At the LDA level, ZrSe2 in P42/nmc shows a volume of 22.8 Å³ per atom.
According to HSE06@PBE, Si$_{2}$CN$_{4}$ in Aea2, no. 41 has a calculated smallest direct gap of 5.791 eV.
At the PBE level, Mn$_{4}$PtNi$_{5}$ in P4/mmm, no. 123 shows a volume of 12.5 Å³ per atom.
At the PBE level, rutile TiO$_{2}$ in P4$_{2}$/mnm, no. 136 (ε$_{biax}$ = -0.75% in the (001) plane) shows a volume of 10.6 Å³ per atom. In experiments on unstrained TiO2 (P42/mnm), the volume is 10.41 Å³/atom (diffraction).